Li3NiCoMnO6 (space group No. 5) by AM05 → cell volume per atom 8 Å^3/atom
cadmium antimonide (space group No. 61) by optB86b-vdW → cell volume per atom 29 Å^3/atom [lab value: volume = 28.46 Å³/atom (diffraction)]
KTP-type thallium titanyl phosphate by r2SCANh → high-frequency dielectric constant ε∞ 4.00
MgAgAs-type ErPdSb by BLYP → cell volume per atom 25 Å^3/atom